Simulation summary

According to GGA-PBE, TaNb3C4 (Pm-3m) has a lattice constant a of 4.481 Å.
At the PBE+U level, Sr2CrReO6 (Fm-3m) (remark: doubtful) shows a density of states within about 0.4 eV of the Fermi level of 0.238 states/eV per atom, a spin polarisation near the Fermi level of -94.62 % and a largest spin moment on one atom of 2.681 μB.
At the DFT-LDA level, the (001) face of NbYO<sub>4</sub> (P2/c) (7.9 Å thick) shows an ionization potential of 7.4 eV.
At the PBE+D3(BJ) level, a v<sub>Zn</sub><sup>0</sup> center in ordered Mg<sub>0.25</sub>Cd<sub>0.5</sub>Zn<sub>0.25</sub>S (P3m1) (supercell size: 32 atoms) shows a net spin moment of the cell of 1.971 μB and a largest spin moment on one atom of 0.282 μB.
According to DFT-LDA, a Zn<sub>Al</sub> center (next to 6 Al and 6 Mg) in Al<sub>4</sub>Mg<sub>3</sub> (C2/m) (doped with 8.33% zinc) (remark: doubtful: the cells may differ in a second way, such as a distortion that only some of them made, so their differences needn't come from the stated change) has a lattice constant a of 10.38 Å, a lattice constant b of 3.030 Å, a lattice constant c of 8.152 Å, a mean distance from the doped site to its 12 nearest neighbours of 2.929 Å and a change in volume per atom of 0.930 %.
According to GGA-PBEsol, the (010) face of γ-Y<sub>2</sub>Si<sub>2</sub>O<sub>7</sub> (10.8 Å thick) has a theoretical band gap of 4.2 eV.
At the optB86b-vdW level, the (111) face of Co<sub>3</sub>Mn (Pm-3m) (7.9 Å thick) (remark: doubtful: it includes the strain energy of another functional's geometry) shows a surface energy of 2.9 J/m².
According to WC, Pt<sub>3</sub>Ca<sub>2</sub>O<sub>8</sub> (R-3m) has a volume of 13 Å³ per atom. Experiment gives it a volume of 13.13 Å³/atom (diffraction).
According to LAK, ordered Zr<sub>0.25</sub>Ti<sub>0.75</sub>CoSb (P-43m) (remark: doubtful: it includes the strain energy of another functional's geometry) has an energy of mixing from TiCoSb and ZrCoSb in the F-43m structure of 15.93 meV/atom.
According to r2SCAN meta-GGA, tetragonal TiSrO<sub>3</sub> has a volume of 12 Å³ per atom. Experimentally, it has a volume of 11.84 Å³/atom (diffraction).
According to MACE-MPA-0 (machine-learned potential), a Ti<sub>Hf</sub><sup>0</sup> center in HfTi<sub>3</sub>CN<sub>3</sub> (R3m) (32-atom host supercell, chemical potentials taken from the elemental phases) has a formation energy of 0.2 eV.
According to GGA-PBE, LiAg3O2 (R-3m) has a bulk modulus of 66 GPa.
According to GGA-PBEsol, marcasite FeTe2 (Pnnm) has a formation energy of -0.3 eV per atom. Experiment gives it a formation enthalpy of -17.2 kcal/mol (298 K).
At the LAK level, O substituting for N (next to 2 Mo and 4 Ta) in TaMoN2 (Pmm2) (25% O) shows a density of states within about 0.4 eV of the Fermi level of 0.477 states/eV per atom.
At the PBE+D4 level, B1 AlN (remark: doubtful: it includes the strain energy of another functional's geometry) shows a formation energy of -1.5 eV per atom. As measured, AlN (hexagonal, P63mc) has a formation enthalpy of -318.6 kJ/mol.
At the GGA-PBE level, the (0001) face of Ti<sub>2</sub>O<sub>3</sub> (R-3c) (4.6 Å thick) shows a density of states within about 0.2 eV of the Fermi level of 0.603 states/eV per atom.
According to DFT-LDA, the (010) face of HfCaRb<sub>2</sub>Se<sub>4</sub> (C2/m) (8.1 Å thick) (remark: doubtful: it includes the strain energy of another functional's geometry) has a surface energy of 0.5 J/m².
According to GGA-PBE, CuAgI<sub>2</sub> (P3m1) has a theoretical smallest direct gap of 1.592 eV.
According to PBE+D3, a neutral Se vacancy (site 6 of 7) in Ga8Se7S (P1) (32-atom cell, from the pure elements) (remark: doubtful: it includes the strain energy of another functional's geometry) has a formation energy of 2.8 eV.
At the revTPSS level, B2 AlRh (Pm-3m) shows a volume of 13 Å³ per atom.
At the r2SCAN+rVV10 level, a v<sub>Sb</sub><sup>0</sup> center (next to 3 S and 3 Se) in ordered Sb<sub>2</sub>S<sub>1.5</sub>Se<sub>1.5</sub> (Pm) (supercell size: 40 atoms) shows a theoretical gap between filled and empty levels of 0.000 eV.
According to r2SCAN meta-GGA, CuPt-type In<sub>0.5</sub>Al<sub>0.5</sub>P has a theoretical widest gap near the Fermi level of 1.692 eV and a theoretical gap between filled and empty levels of 1.692 eV. As measured, In0.5Al0.5P (alloy, F-43m) has a smallest direct gap of 2.61 eV (film, 6e+17 carriers per cm³, p-type cladding layer in laser structure, photoreflectance).
At the MACE-MPA-0 (machine-learned potential) level, an Al<sub>In</sub> center in wurtzite InN (P6<sub>3</sub>mc) (1-in-18 replacement) shows a substitution energy of -2.6 eV.
At the PET-MAD-S 1.6+D3(BJ) (machine-learned potential) level, the (0001) face of β-Si<sub>3</sub>N<sub>4</sub> (P6<sub>3</sub>/m) (5.8 Å thick) shows a surface energy of 3.1 J/m². Experiment gives Si3N4 (phase not stated) a mean surface energy of 1.8 J/m² (clean powder surface).